DFT results

1. ordered Ba0.25Ca0.75S (space group P4/mmm, no. 123): LDA C13 21.54 GPa, C33 140.9 GPa, C44 26.92 GPa, Poisson's ratio (Voigt–Reuss–Hill average) 0.249, longitudinal wave velocity of the polycrystalline aggregate 5.760 km/s, transverse acoustic velocity v_T in polycrystalline form 3.331 km/s
2. Sc4Ga3Si5 (space group Cm, no. 8): PBEsol lowest zone-centre optic mode frequency (negative when imaginary) 96.74 1/cm
3. CdY2Ag (space group P4/mmm): MACE-MPA-0 (machine-learned potential) lowest zone-centre optic mode frequency (negative when imaginary) 78.12 1/cm
4. Mg3AlGaO6 (space group R3m, no. 160): LDA atomic volume 10.6 A^3/atom
5. Ir2Ru (space group Immm): r2SCAN lowest zone-centre optic mode frequency (negative when imaginary) 129.4 1/cm, electron-phonon interaction constant lambda 0.505, electron mean free path at 300 K 6.872 nm
6. MoRuAu (space group I4mm, no. 107): HSE12s (remark: doubtful: the cell is unstable against strain in DFT) C11 236.0 GPa, C12 336.8 GPa, C13 195.5 GPa, C33 251.7 GPa, C44 121.4 GPa
7. ordered Si2.25Ge0.75N4 (space group P1, no. 1): PBEsol ε_s 8.6
8. InPb (space group Fddd, no. 70): HISS atomic volume 28.7 A^3/atom
9. ScPt5P (space group P4/mmm, no. 123): r2SCAN cell parameter a 3.965 Å, c-axis lattice parameter 6.919 Å, theoretical density 16.05 g/cm3, mean distance to the closest neighbouring atom 2.551 Å
10. ScCd3AlO6 (space group R3m, no. 160): r2SCAN (remark: doubtful) mean clamped-ion dielectric constant 4.449, n_avg (long-wavelength limit, mean over directions) 2.109
11. TiSi3C4 (space group R3m, no. 160): r2SCAN lowest zone-centre optic mode frequency (negative when imaginary) 118.1 1/cm
12. Ga4AlAs2N3 (space group P1): r2SCAN (remark: doubtful) directionally averaged hole effective mass (harmonic mean) 0.328 m_0
13. BaSr4N2Se2 (space group C2/m, no. 12): r2SCAN lowest zone-centre optic mode frequency (negative when imaginary) 32.88 1/cm
14. PbCd4SeTe4 (space group I4/mmm), on the lattice of PbSn4SeTe4: HISS DOS near E_F (about ±0.2 eV) 0.243 states/eV per atom
15. CuInTe2 (space group I-42d, no. 122): PET-OMat-S (machine-learned potential) atomic volume 31.2 A^3/atom; vs experiment: volume = 29.33 Å³/atom (diffraction)
16. LaInSe2 (space group P2_1/m, no. 11): LDA (remark: doubtful: it includes the strain energy of another functional's geometry) formation enthalpy -1.36 eV atom⁻¹
17. K2CaCl4 (space group C2/m, no. 12): r2SCAN shortest K–neighbor distance in the first coordination shell 3.184 Å, longest K bond length in the first coordination shell 3.617 Å
18. cubic In2O3, biaxial ε_∥ = +3%, (111) plane: r2SCAN+D3(BJ) mean clamped-ion dielectric constant 4.444, n_avg (long-wavelength limit, mean over directions) 2.108; vs experiment: unstrained In2O3 (Ia-3): electronic permittivity = 3.95, refractive index = 2.05 (298 K, at photon energy near the band gap)
19. Ge2Sn4SiC (space group Amm2, no. 38), -0.8% [100] uniaxial strain: PBEsol DOS near E_F (about ±0.2 eV) 0.202 states/eV per atom, E_strain 0.276 meV atom⁻¹, uniaxial stress (tension positive) -0.506 GPa
20. TiMo6 (space group R-3m), on the lattice of VMo6: HSE06 calculated band gap 0.00 eV
21. perovskite LaLuO3, +1% [100] uniaxial strain: PBEsol calculated band gap 4.09 eV; vs experiment: unstrained LaLuO3 (perovskite, Pnma): optical gap = 5.6 eV
22. Cs2LiAlCl6 (space group Fm-3m), at 1 GPa: PBEsol ε_s 11.4
23. LaNb2Ru3 (space group P4/mmm, no. 123), biaxial ε_∥ = +1.6%, (100) plane: SevenNet-0 (machine-learned potential) E_strain 3.871 meV atom⁻¹, mean biaxial stress (tension positive) 2.197 GPa
24. ScAuCu (space group Cmcm, no. 63): PBEsol longitudinal wave velocity of the polycrystalline aggregate 4.293 km/s, transverse acoustic velocity v_T in polycrystalline form 2.115 km/s, Debye characteristic temperature from elastic data 275.7 K
25. 8H-ZnS (space group P63mc), -2.4% biaxial strain in the (10-10) plane: PBEsol atomic volume 18.7 A^3/atom; vs experiment: unstrained ZnS (8-layer polytype, P63mc): volume = 19.71 Å³/atom (diffraction)
26. zincblende MgSe: PET-OMAD-S (machine-learned potential) atomic volume 26.2 A^3/atom
27. ZrIrSb (space group F-43m): MN12-L directionally averaged hole effective mass (harmonic mean) 0.346 m_0
28. Cd3ZnSe3Te (space group Pm, no. 6): r2SCAN+SOC atomic volume 28.7 A^3/atom
29. full-Heusler MnRu2Sn: HSE06 (remark: not the ground state; without LO-TO splitting) maximum zone-center phonon frequency (no LO-TO splitting) 227 1/cm
30. CdZn6Te7 (space group R3m, no. 160): MACE-MPA-0 (machine-learned potential) polycrystalline shear modulus in the Voigt-Reuss-Hill approximation 18.54 GPa, modulus of elasticity (Hill average) 48.74 GPa, C11 73.41 GPa, C12 30.99 GPa, C13 26.05 GPa, C33 80.90 GPa
31. Mg2Cd2HgSeTe4 (space group Cm, no. 8), -3% biaxial (010) strain at constant perpendicular cell length: PBEsol E_strain 17.76 meV atom⁻¹, mean biaxial stress (tension positive) -3.078 GPa
32. Au2CuSbSe4 (space group I-42m, no. 121), pressure: 1.5 GPa: r2SCAN+SOC atomic volume 24.8 A^3/atom